DFT-PBEsol predicts that Mn3Sr2BaO9 in P-3m1, No. 164 (remark: not the ground state) has a net magnetization of 0.60 Bohr magnetons per atom.
revPBE gives IrRu in Pm-3m, No. 221 a net magnetization of 0.64 Bohr magnetons per atom.
DFT-PBE predicts that VSe2 in P-3m1 (on the lattice of SnSe2) has a net magnetization of 0.39 Bohr magnetons per atom.
DFT-PBEsol gives double perovskite OsCaBa2O6 (at 3 GPa) a net magnetization of 0.16 Bohr magnetons per atom.
DFT-r2SCAN predicts that NiV3Li3O8 in C2, No. 5 has a net magnetization of 0.40 Bohr magnetons per atom.
DFT-PBE gives AlCo2W in Fm-3m, No. 225 (ferromagnetic (110) sheets with alternating magnetization) a net magnetization of 0.00 Bohr magnetons per atom.
PW91 predicts that Fe2EuAs2 in I4/mmm, No. 139 has a net magnetization of 1.37 Bohr magnetons per atom. Measurements on Fe2EuAs2 (Fmmm) find a saturation moment per atom of 1.4 μB (in a saturating field, along c, 2 K, SQUID magnetometry).
DFT-PBE gives Ru10MnMo5B4 in P4/m, No. 83 a net magnetization of 0.20 Bohr magnetons per atom.
SCAN predicts that L10 PtNi has a net magnetization of 0.64 Bohr magnetons per atom. In the lab, PtNi (disordered, Fm-3m) shows a saturation moment per atom of 0.25 μB (disordered, vibrating sample magnetometer).
DFT-PBEsol predicts that HfWTi2O8 in Cmm2 has a net magnetization of 0.13 Bohr magnetons per atom.
DFT-PBE gives Al2Ni2Si in P6_3/mmc, No. 194 a net magnetization of 0.00 Bohr magnetons per atom.
DFT-PBEsol predicts that NiFe in R-3m has a net magnetization of 1.55 Bohr magnetons per atom. As measured, NiFe (alloy, Fm-3m) has a saturation moment per atom of 1.64 μB (magnetic induction).